1. kotoite-type Cd₃B₂O₆: r2SCAN V/N 11.8 Å³ per atom [expt.: volume = 11.70 Å³/atom (290 K, diffraction)]
2. Cu2MgSiSeS3 (Cm): r2SCAN V/N 19.4 Å³ per atom
3. ZnCa₂P₂ (#36): r2SCAN V/N 22.0 Å³ per atom
4. Zn₂NCl (#33): r2SCAN V/N 16.9 Å³ per atom
5. NiYb₂BaO₅ (#71): r²SCAN+U V/N 13.3 Å³ per atom [expt.: volume = 13.11 Å³/atom (diffraction)]
6. VCa₂O₄ (#122): r²SCAN+U V/N 14.9 Å³ per atom
7. Sc₂P₃N₇ (#113): r2SCAN V/N 10.4 Å³ per atom
8. Zn₂Ba₂P₂O (#12): r2SCAN V/N 21.5 Å³ per atom
9. V₃O₇P (#160): r²SCAN+U V/N 11.7 Å³ per atom
10. MgTi₂O₁₀P₂ (#14): r2SCAN V/N 11.6 Å³ per atom
11. ZnHg₂S₃ (#36): r2SCAN V/N 23.6 Å³ per atom
12. Sr₂NBr (#166): r2SCAN V/N 24.5 Å³ per atom [expt.: volume = 24.37 Å³/atom (diffraction)]
13. orthorhombic ScLaO₃ (#62): r2SCAN V/N 13.3 Å³ per atom [expt.: volume = 13.31 Å³/atom (diffraction)]
14. BaCo₂P₂O₈ (#147): r²SCAN+U V/N 15.4 Å³ per atom [expt.: volume = 15.01 Å³/atom (diffraction)]
15. HgO₂ (#12): r²SCAN+rVV10 V/N 14.2 Å³ per atom [expt.: HgO2 (Pbca): volume = 14.62 Å³/atom (diffraction)]
16. Te2SeO7 (Pmn21): r²SCAN+rVV10 V/N 15.1 Å³ per atom
17. Sr2Zr7O16 (R-3): r2SCAN V/N 12.8 Å³ per atom
18. famatinite (Cu₃SbS₄): r2SCAN V/N 19.4 Å³ per atom [expt.: volume = 19.55 Å³/atom (diffraction)]
19. Ge₃Te₂Se (#164): r²SCAN+rVV10 V/N 24.6 Å³ per atom
20. Ga₂CuAsS₂ (#119): r2SCAN V/N 20.0 Å³ per atom
21. TlZr2(PO4)3 (R-3c): r2SCAN V/N 14.9 Å³ per atom
22. Ba₂NaIO₆ (#225): r2SCAN V/N 14.5 Å³ per atom
23. Al₂GaC (#194): r2SCAN V/N 13.3 Å³ per atom
24. AuCsSe₃ (#15): r²SCAN+rVV10 V/N 31.0 Å³ per atom [expt.: volume = 31.67 Å³/atom (diffraction)]
25. V₄NiS₈ (#12): r2SCAN V/N 16.9 Å³ per atom
26. MgB₇ (#74): r2SCAN V/N 7.9 Å³ per atom [expt.: volume = 7.95 Å³/atom (293 K, diffraction)]
27. TiLa₃P₅ (#193): r2SCAN V/N 21.5 Å³ per atom
28. AuFrCl₃ (#139): r²SCAN+rVV10 V/N 29.7 Å³ per atom
29. ZnAl4O7 (C2/c): r2SCAN V/N 11.3 Å³ per atom
30. BiCoIrO6 (P42nm): r²SCAN+U V/N 11.8 Å³ per atom
31. VAlO₄ (#186): r2SCAN V/N 20.9 Å³ per atom
32. Pb₃Zn₃WO₁₄P₂ (#150): r2SCAN V/N 13.8 Å³ per atom [expt.: volume = 13.79 Å³/atom (293 K, diffraction)]